Calculated properties

In the lab, Mo (Im-3m) shows a bulk modulus of 273 GPa (bcc). Within vdW-DF-cx, Mo in Im-3m is found to have a bulk modulus of 279 GPa. In experiments on LiN3 (C2/m), the bulk modulus is 19.1 GPa (equation of state). Within vdW-DF-cx, Reuss's bound, as under hydrostatic pressure, LiN3 in C2/m is found to have a bulk modulus of 30 GPa. In the lab, HfGeO4 (I41/a) shows a bulk modulus of 242 GPa. Within RPBE, HfGeO4 in I41/a is found to have a bulk modulus of 193 GPa. Experiment gives NaOsO3 (Pnma) a bulk modulus of 152 GPa (orthorhombic perovskite, synchrotron XRD compression to 41 GPa). orthorhombic perovskite NaOsO3 was studied in HSE06+D3, where its bulk modulus equals 178 GPa. In the lab, TaV2 (Fd-3m) shows a bulk modulus of 200 GPa (C15, at low temperatures). Within vdW-DF2, C15 TaV2 in Fd-3m is found to have a bulk modulus of 181 GPa. Experimentally, Be2B (Fm-3m) has a bulk modulus of 152 GPa (ceramic, contains BeO and BeB2 impurities, some porosity). antifluorite Be2B in Fm-3m was studied in LDA, where its bulk modulus equals 157 GPa. As measured, BiMn2O5 (Pbam) has a bulk modulus of 138 GPa (synchrotron powder XRD in diamond anvil cell). Within LDA, BiMn2O5 in Pbam is found to have a bulk modulus of 177 GPa. Experiment gives Zn (P63/mmc) a bulk modulus of 70 GPa (treated as isotropic). hcp Zn in P63/mmc was studied in AM05, where its bulk modulus equals 82 GPa.